When lithium perrhenate (LiReO4) (I41/a, No. 88) is calculated with r²SCAN, the static relative permittivity is 12.

We ran r²SCAN+rVV10 on NaYMgSb2 (P3m1) and found that its static relative permittivity is 20.

When the potassium indium sulfide KInS2 (R-3m, No. 166) is calculated with r²SCAN, the static relative permittivity is 12.

We ran r²SCAN+rVV10 on CuGaI4 (I-4) and found that its static relative permittivity is 6.

When bismuth scandate (BiScO3) (C2/c, No. 15) is calculated with HSE06, the static relative permittivity is 30.

When sodium tin bromide (NaSnBr3) (R3c, No. 161) is calculated with r²SCAN+rVV10, the static relative permittivity is 21.

We ran r²SCAN on GdFeO3-type barium zirconium sulfide and found that its static relative permittivity is 75. As measured, it has a static permittivity of 80 (distorted perovskite (GdFeO3 type), single crystal, impedance spectroscopy).

When In(TeO3)F (P21/c, No. 14) is calculated with r²SCAN+rVV10, the static relative permittivity is 11.

When CaYAlO4 (I4mm) is calculated with r²SCAN, the static relative permittivity is 24. When CaYAlO4 (tetragonal, K2NiF4 type, I4/mmm) is measured, the static permittivity is 16.12 (one of two listed values).

We ran r²SCAN+D4 on tetragonal bismuth oxyiodide and found that its static relative permittivity is 63.

We ran r²SCAN on CN (Pnnm, No. 58) and found that its static relative permittivity is 6.

When LiNbO3-type ZnTiO3 (R3c) is calculated with r²SCAN, the static relative permittivity is 34. In experiments on ZnTiO3 (R-3), the static permittivity is 19 (ceramic, at 10 GHz).